Calculated properties

The (010) facet of PbSn₃O₈ (Cmmm, orthorhombic) (3.5 Å thick) was studied in revPBE+D3(BJ) (remark: doubtful: it includes the strain energy of another functional's geometry), where its E_surf equals 1.5 J/m2. Within DFT-PBE, the (100) facet of Cd₃SSe₂ (Imm2, orthorhombic) (4.3 Å thick) is found to have an E_surf of 0.2 J/m2. A neutral missing oxygen atom in TiSiN₂O (Cc, monoclinic) (40 atoms/cell) was studied in PBE0, where its calculated width of the largest electronic gap close to EF equals 3.513 eV and its calculated energy gap between occupied and unoccupied states equals 3.513 eV. Within AM05, K2ReI4Cl2 (I4/mmm) (remark: doubtful: it includes the strain energy of another functional's geometry) is found to have a mixing energy relative to K₂ReI₆ and K₂ReCl₆ in the Fm3̄m structure of 9.827 meV atom⁻¹. Within DFT-PBE, the (110) facet of LiPN₂ (I4̄2d, tetragonal) (4.8 Å thick) is found to have a mean distance to the closest neighbouring atom of 1.690 Å, a separation of the film's two opposite outermost atomic planes of 3.908 Å and a minimum interatomic distance of 1.529 Å. As measured, TiO2 (phase not stated) has a formation enthalpy of -944.7 kJ/mol, or -3.264 eV/atom (298 K). Within DFT-r2SCAN, titanium dioxide (Pnma, orthorhombic) is found to have a ΔHf of -3.3 eV per atom. Within DFT-PBEsol, boron incorporated on the carbon sublattice in NbSiC₂ (P4̄m2, tetragonal) (site fraction 1/16) (remark: doubtful) is found to have an electronic density of states near the Fermi level (within about 0.4 eV) of 0.520 states/eV per atom. Mg5ZnO6 (Cm) was studied in DFT-HSE06, where its calculated width of the largest electronic gap close to EF equals 4.399 eV and its calculated energy gap between occupied and unoccupied states equals 4.399 eV. Within AM05, Cu2NiSn (Cmcm) is found to have an electronic density of states near the Fermi level (within about 0.2 eV) of 0.450 states/eV per atom. Within r²SCANh, InAlSe2 (Cm) is found to have a calculated width of the largest electronic gap close to EF of 1.991 eV and a calculated energy gap between occupied and unoccupied states of 1.991 eV. The (110) facet of lanthanum oxyfluoride (F4̄3m, cubic) (10.2 Å thick) was studied in HSE06@PBE, where its IP equals 5.9 eV. Within PBE+D3(BJ), the (112̄0) facet of ordered Ga₀.₂Al₀.₈Sb (R3m, rhombohedral) (8.7 Å thick) is found to have an IP of 4.8 eV. The (110) surface of HfTiNbN3 (I4mm) (8.7 Å film) was studied in DFT-PBEsol, where its mean distance to the closest neighbouring atom equals 2.105 Å, its separation of the film's two opposite outermost atomic planes equals 6.994 Å and its minimum interatomic distance equals 2.025 Å. Within DFT-PBEsol, a neutral missing nickel atom in Ni₃RuSi₈ (Pm3̄m, cubic) (24 atoms/cell) is found to have an average outward displacement of the defect's nearest neighbors of -0.017 Å and a largest displacement of a host atom of 0.292 Å. The (110) facet of chalcopyrite silver aluminum selenide (I4̄2d, tetragonal) (4.2 Å thick) was studied in DFT (LDA), where its IP equals 6.2 eV. Within r²SCAN+rVV10, the (112̄0) facet of CuPt-ordered Ga₀.₅Al₀.₅As (8.0 Å thick) is found to have an IP of 5.5 eV. A neutral missing boron atom in AlB2-type hafnium diboride (24 atoms/cell) was studied in DFT-PBE, where its electronic density of states near the Fermi level (within about 0.4 eV) equals 0.237 states/eV per atom. Within rev-vdW-DF2, CoPtNi (P3m1, trigonal) is found to have an electronic density of states near the Fermi level (within about 0.4 eV) of 1.250 states/eV per atom, an electron spin polarization in an energy window around EF of -65.50 % and a largest local magnetic moment (spin contribution) of 1.823 μ_B. Within DFT-PBEsol, SnGeSeTe (R3m) (remark: doubtful: the gap is so narrow that the bands may be inverted) is found to have an electron effective mass of 0.11 mₑ. Bismuth incorporated on the tellurium sublattice (next to 3 W) in WHfS₂Te₂ (P3m1, trigonal) (site fraction 1/8) was studied in rVV10, where its substitution energy equals 1.1 eV. Within DFT-PBEsol, a neutral Hf-on-Zr antisite in a sheet of HfZrSnSe6 (36-atom cell, from the pure elements) is found to have a defect formation energy of 0.0 eV. A 2D form of WMo₂S₆ (Cm, monoclinic) (number of layers: 1) was studied in HSE06@PBE, where its IP equals 6.0 eV. Within DFT-PBEsol, the (112̄0) facet of ordered InP₀.₂As₀.₈ (R3m, rhombohedral) (6.4 Å thick) is found to have an IP of 5.0 eV. In the lab, LiGaSi (F-43m) shows a volume of 18.83 Å³/atom (diffraction). LiGaSi (F-43m) was studied in DFT-PBEsol (remark: doubtful), where its atomic volume equals 17 Å³ per atom. selenium monosulfide (C2, monoclinic) was studied in vdW-DF-cx, where its arithmetic mean of the Voigt and Reuss shear moduli equals 19.28 GPa, its VRH-averaged elastic modulus E equals 48.02 GPa, its Poisson's ratio (Voigt–Reuss–Hill average) equals 0.245, its longitudinal sound speed in the polycrystalline material equals 3.738 km/s, its polycrystalline transverse sound velocity equals 2.171 km/s and its Debye temperature (elastic) equals 253.9 K. Within PET-OMat-S (machine-learned potential), ordered Cs₀.₆K₀.₄Cl (P4/mmm, tetragonal) is found to have an atomic volume of 34 Å³ per atom. The (110) facet of α-ThSi2-type strontium disilicide (6.2 Å thick) was studied in PBEsol+D3 (remark: doubtful: it includes the strain energy of another functional's geometry), where its E_surf equals 1.0 J/m2. Within DFT-PBEsol, NiAg₃Cu₄ (Cm, monoclinic) is found to have a net spin moment of 0.0 μB per atom. Within DFT (LDA), the (010) surface of MgZnO2 (C2/m) (4.6 Å film) (remark: doubtful: it includes the strain energy of another functional's geometry) is found to have an E_surf of 2.3 J/m2. A 2D form of 1T-titanium diselenide (3 ML) was studied in r²SCAN+D3(BJ)-ATM, where its work function Φ equals 5.5 eV. Within revPBE, the neutral oxygen self-interstitial in GaAlO₃ (Cm, monoclinic) (30 atoms per supercell, pure elements as reference) (remark: doubtful: it includes the strain energy of another functional's geometry) is found to have a defect formation energy of 2.9 eV. Within DFT-PBEsol, KTl2Li3I3Br3 (Cm) is found to have a mean high-frequency relative permittivity of 4.517 and a directionally averaged long-wavelength refractive index of 2.125.